## LiBiHfPbO6 (F-43m), at 9 GPa
PBEsol results
calculated bandgap: 1.10 eV

## δ-MoN (P6₃mc, no. 186), [0001] axis strained uniaxially by +1%
PET-OMAD-S (machine-learned potential) results
volume per atom: 9.9 Å3/atom
measured: unstrained MoN (P63mc): volume 10.01 Å³/atom (diffraction)